DFT results

Crystal  Symmetry  System  Method  Remark  Result  expt.
ordered GeZr₀.₅Ti₀.₅O₃  No. 25  -  SevenNet-0 (machine-learned potential)  without LO-TO splitting  highest Γ-point phonon frequency 884 cm⁻¹  -
Ca₃PtCrO₆  No. 15  -  PBE+U  -  net spin moment 0.36 μ_B/atom  -
MnCoPtNi₉  No. 99  -  PBEsol  -  formation energy per atom -0.04 eV atom⁻¹  -
PbZrO₃  No. 99  -  r2SCAN+rVV10  -  average volume per atom 14.5 Å3/atom  PbZrO3 (Pbam): volume 14.25 Å³/atom (300 K, diffraction)
RbAgF₃  No. 221  started as Cmmm  WC  -  average DOS within approximately ±0.4 eV of the Fermi level 0.254 states/eV per atom  -
SrZrO₃  No. 99  on the lattice of SrTiO3  PBEsol  -  average distance from each atom to its closest neighbor 2.060 Å; average Zr-site bond length (6 nearest neighbors) 1.958 Å  -
NiCl₂  No. 12  -  rSCAN  not the ground state  max. atomic spin moment ms 1.566 μB  NiCl2 (R-3m): ordered moment 2.11 μB (for Ni)
body-centered cubic Pd  -  -  GFN1-xTB (tight binding)  -  total energy with respect to the face-centered cubic phase 20.89 meV per atom  -
rock-salt InN  -  -  PBE  -  K0 159 GPa  bulk modulus 170 GPa (rocksalt)
La₂FeScO₆  No. 123  -  MACE-MPA-0 (machine-learned potential)  without LO-TO splitting  highest Γ-point phonon frequency 664 cm⁻¹  -
AgCuCl₂  No. 160  -  AM05  -  hole eff. mass (directional harmonic avg.) 0.808 mₑ  -
VPt2Se6  -  sheet  PBEsol  doubtful: it includes the strain energy of another functional's geometry  formation energy per atom -0.37 eV atom⁻¹  -
MoSe2  -  sheet  MS2  -  VBM depth below vacuum 5.47 eV  -
Pb₃GeSn₂  No. 44  -  LDA  doubtful: it includes the strain energy of another functional's geometry  formation energy per atom 0.22 eV atom⁻¹  -
FeCo₄  No. 12  -  PBEsol  -  minimum distance from Fe to its nearest neighbors 2.442 Å; largest Fe–ligand distance in the first coordination shell 2.490 Å  -
beta-MnO2  P42/mnm  -  PW91  -  average DOS within approximately ±0.2 eV of the Fermi level 0.214 states/eV per atom; max. atomic spin moment ms 2.415 μB  ordered moment 2.34 μB (rutile, for Mn, neutron scattering)
Ag₂I₃  No. 167  at 1.5 GPa  RPBE+D3  -  average DOS within approximately ±0.2 eV of the Fermi level 1.024 states/eV per atom  -
Sc4CdPb  P-6m2  -  MS2  -  average DOS within approximately ±0.2 eV of the Fermi level 1.266 states/eV per atom  -
4H-ZnS  P63mc  +3% biaxial strain in the (0001) plane  PBE  -  CBM effective mass 0.16 mₑ  unstrained ZnS (phase not stated): electron mass 0.28 m_e (300 K)
CdCoS₂  No. 160  -  LDA  doubtful  average volume per atom 18.5 Å3/atom  -
orthorhombic Ag₃Sn  -  -2.4% biaxial strain in the (001) plane  MACE-MPA-0 (machine-learned potential)  -  energy relative to the unstrained structure 5.659 meV per atom; avg. in-plane stress (+ = tension) -2.000 GPa  -
ZrSn₂S₆  -  ultrathin sheet  PBEsol  -  VBM depth below vacuum 6.58 eV  -
ordered Nb₃Al₀.₅In₀.₅  No. 200  -  PET-OMat-S (machine-learned potential)  -  longitudinal sound velocity vl (polycrystalline) 4.588 km/s; aggregate shear-wave velocity VS 1.541 km/s; Debye temperature from elastic constants 197.9 K  -
NbWC2  P-6m2  -  PBE  doubtful  electronic density of states at the Fermi level N(EF) 0.378 states/eV per atom; average Fermi velocity 6.855 10⁵ m/s  -
ordered HgS₀.₅Se₀.₂₅Te₀.₂₅  No. 156  P3m1 order with 30% unlike pairs  PBEsol  -  average volume per atom 28.6 Å3/atom  -
fluorite-type CoSi2  Fm-3m  at 4 GPa  PBE  -  theoretical band-gap energy 0.00 eV  -
Pb₂GaNbO₆  No. 123  -  MACE-MPA-0 (machine-learned potential)  -  Hill-averaged shear modulus GH 73.43 GPa; VRH-averaged elastic modulus E 191.1 GPa; elastic constant C11 280.0 GPa; elastic constant C12 104.0 GPa; elastic constant C13 110.6 GPa; elastic constant C33 235.8 GPa  -
PbCdSeTe  R3m  -  RPBE  -  lowest zone-centre optic mode frequency (negative when imaginary) 41.71 cm⁻¹  -
wurtzite MgTe  -  -  MACE-MPA-0+D3(BJ) (machine-learned potential)  -  lowest zone-centre optic mode frequency (negative when imaginary) 31.50 cm⁻¹  -
HfNb₃N₄  No. 166  at 6 GPa  PBEsol  -  length of lattice vector a 3.097 Å; unit-cell parameter c 30.38 Å; mass per unit volume 10.14 g/cm³; average distance from each atom to its closest neighbor 2.186 Å; minimum distance from N to its nearest neighbors 2.170 Å; largest N–ligand distance in the first coordination shell 2.204 Å  -
Ga₅AlN₆  No. 146  -0.5% uniaxial strain along [0001]  r2SCAN  -  average volume per atom 11.2 Å3/atom  -
TaWSe₄  No. 12  -1.5% biaxial strain in the (100) plane  optB88-vdW  -  theoretical band-gap energy 0.00 eV  -